Q: What does PBEsol give for rhombohedral Al1 N4 Sc3 [#166]?
A: The cell length a is 3.096 Å, the unit cell dimension c is 30.16 Å, the mass density is 4.334 g/cm3, the mean nearest-neighbour (NN) spacing is 2.173 Å and the minimum distance between any two atoms is 2.113 Å.

Task: estimate the PBE result for SnSiO4 [I41/amd].
Answer: cell length a 6.569 Å, unit cell dimension c 6.124 Å, mass density 5.299 g/cm3, mean nearest-neighbour (NN) spacing 1.724 Å and minimum distance between any two atoms 1.647 Å

Q: What does r2SCAN give for rock-salt SrS [Fm-3m]?
A: The cell length a is 6.047 Å, the mass density is 3.596 g/cm3, the mean nearest-neighbour (NN) spacing is 3.023 Å and the minimum distance between any two atoms is 3.023 Å.
Measurements on it find a = 6.02 Å (298 K) and a density of 3.7 g/cm³ (cubic, 288 K).

Q: What does r2SCAN give for Cd_Cu in hexagonal Cu1 P1 Sr1 [#194] (doped with 25% cadmium)?
A: The cell length a is 4.176 Å, the unit cell dimension c is 8.737 Å, the average distance from the impurity site to the 3 nearest atoms is 2.411 Å and the ΔV/V (per-atom volumes) is 6.090 %.

Task: estimate the rev-vdW-DF2 result for trigonal Mo1 Nb1 S1 Se3 [#156].
Answer: cell length a 3.345 Å and unit cell dimension c 12.70 Å

Task: estimate the PBE+D3(BJ) result for Ta2PdSe6 [C2/m].
Answer: cell length a 12.29 Å, cell length b 3.355 Å, unit cell dimension c 10.35 Å, mass density 8.134 g/cm3, mean nearest-neighbour (NN) spacing 2.533 Å and ∠(a, c) of the conventional cell 115.7 deg
Experiment gives it a = 12.418, b = 3.369, c = 10.395 Å (layered monoclinic, single crystal, 100 K, synchrotron single-crystal XRD, on the paper's own axes).

Q: What does r2SCAN+D3(BJ) give for monoclinic silicon diselenide [#15]?
A: The cell length a is 11.29 Å, the cell length b is 5.949 Å and the unit cell dimension c is 5.840 Å.

Task: estimate the PBEsol result for TiP-type zirconium monoarsenide.
Answer: cell length a 3.783 Å and unit cell dimension c 12.82 Å
As measured, ZrAs (P63/mmc) has a = 3.804, c = 12.867 Å (diffraction).